| crystal | space group | case | method | remark | result | measured |
|---|---|---|---|---|---|---|
| CdHgSeTe | I-4m2, tetragonal | - | PBE | - | E$_{form}$ -0.34 eV per atom | - |
| GaAl$_2$N$_3$ | P3m1, trigonal | (0001) in-plane biaxial strain of -2% | PBE0@PBE | - | theoretical bandgap energy 4.81 eV | GaAl2N3 (alloy, P63mc): band gap 4.87 eV (film, optical transmittance and reflectance) |
| HfS$_2$ | Pa-3, cubic | - | PBE | - | ρ 6.484 g cm⁻³; mean distance to the closest neighbouring atom 2.572 Å; a-axis length 6.287 Å; d$_{min}$(Hf–any atom) 2.572 Å | HfS2 (P-3m1): density 6.03 g/cm³ |
| GaPb$_3$ | P6$_3$/mmc, hexagonal | (0001) in-plane biaxial strain of +2% | PBE | - | average volume per atom 30.0 Å3/atom | - |
| TiBiFe2O6 | R3 | at 6 GPa | PBEsol | not the ground state | magnetic moment per atom 0.90 μ_B/atom | - |
| CsAu$_3$Se$_2$ | P-3m1, trigonal | - | PBEsol | - | static relative permittivity 9.5 | - |
| marcasite-type OsP$_2$ | - | - | PBEsol | - | longest Os–X distance (X = first-shell neighbor) 2.376 Å | - |
| Ti$_4$PtSi$_3$ | Pm, monoclinic | uniaxial strain ∥ [001]: -1.5% | PBE | - | longest Pt–X distance (X = first-shell neighbor) 2.800 Å; ⟨ε$_⊥$⟩ 0.512 % | - |